Simulation summary

r²SCAN+rVV10 gives TiV$_{2}$Te$_{6}$ (space group #12) a shear modulus of 18.2 GPa, a Young's modulus of 46.5 GPa, a Poisson ratio of 0.28, a density of 6.43 g/cm³, a hydrostatic bulk modulus of 33.2 GPa and a universal anisotropy index of 0.86.
DFT (r2SCAN) predicts that MgTa$_{2}$O$_{6}$ (space group #31) has a shear modulus of 91.5 GPa, a Young's modulus of 227 GPa, a Poisson ratio of 0.24, a density of 7.55 g/cm³, a hydrostatic bulk modulus of 142 GPa and a universal anisotropy index of 0.52. Experimentally, MgTa2O6 (P42/mnm) has a bulk modulus of 205.8 GPa (powder, high-pressure synchrotron X-ray diffraction).